Compound & Symmetry & System & Functional & Remark & Result & expt. \\
\hline
Pd3Si4 & C2/m, monoclinic & - & DFT (PBEsol) & - & volume 15 Å³ per atom & - \\
Co2AlSi & P4/mmm & (110) surface, 3.8 Å film & DFT (LDA) & doubtful & net magnetic moment 0.2 μB per atom & - \\
Zn12CoMg & C2/m, monoclinic & - & hybrid DFT (HSE06) & - & density of states within about 0.4 eV of the Fermi level 0.218 states/eV per atom & - \\
Na3B20 & Cmmm, orthorhombic & - & DFT (r2SCAN) & - & lattice constant a 5.673 Å; lattice constant b 18.63 Å; lattice constant c 4.129 Å & a = 5.701, b = 18.695, c = 4.151 Å (diffraction, on the paper's own axes) \\
GeSiN2O & Pmm2, orthorhombic & neutral antisite Si on the Ge sublattice (SiGe), 40-atom host supercell, chemical potentials taken from the elemental phases & hybrid DFT (HSE06) & - & formation energy -2.9 eV & - \\
cadmium monoxide (CdO) & - & (10-10) film, approximately 13 Å thick & DFT (PBEsol) & - & electron affinity 5.4 eV & - \\
ZnAg2Cl4 & I-4, tetragonal & substitutional Se impurity at the Cl site (SeCl), dopant: Se, 12.5% & B1WC & doubtful: the cells may differ in a second way, such as a distortion that only some of them made, so their differences needn't come from the stated change & calculated widest gap near the Fermi level 1.548 eV; calculated gap between filled and empty levels 1.233 eV; largest spin moment on one atom 0.434 μB & - \\
dinickel silicide (Ni2Si) & Fm-3m, cubic & - & vdW-DF3-opt1 & - & density of states within about 0.2 eV of the Fermi level 0.686 states/eV per atom; mean Fermi velocity 4.400 10⁵ m/s & - \\
La4Te3S & R-3m, rhombohedral & - & DFT (PBEsol) & - & density of states within about 0.4 eV of the Fermi level 0.628 states/eV per atom & - \\
BiSF & P3m1, trigonal & sheet, 1 layer thick & r2SCAN+D3(BJ) & - & cleavage energy 0.4 J/m² & - \\
AlCuAg2Sc4 & R-3m, rhombohedral & substitutional Zn impurity at the Ag site (ZnAg), on 1 of 8 sublattice sites & MACE-MPA-0 (machine-learned potential) & - & substitution energy -0.2 eV & - \\
(11-20)-oriented CaBaLi2P2 surface & P-3m1, trigonal & d_slab = 4.4 Å & DFT (PBEsol) & - & electron affinity 2.3 eV & - \\
MgBi2O6 & P42/mnm & Zr substituting for Bi, 1 in 8 & hybrid DFT (HSE06) & - & calculated widest gap near the Fermi level 1.392 eV; calculated gap between filled and empty levels 0.000 eV & undoped MgBi2O6 (P42/mnm): optical gap 1.61 eV (diffuse reflectance) \\
(1 1 0)-oriented WVNbTa surface & F-43m, cubic & d_slab = 11.2 Å & PET-OMat-S (machine-learned potential) & - & surface energy 2.4 J/m² & - \\
(1 0 0)-oriented ScSr2O3Cl surface & P4/nmm, tetragonal & d_slab = 6.1 Å & DFT (PBEsol) & - & surface energy 0.9 J/m² & - \\
Rh5Ir4 & I4/mmm, tetragonal & - & hybrid DFT (HSE06) & - & density of states within about 0.4 eV of the Fermi level 0.841 states/eV per atom & - \\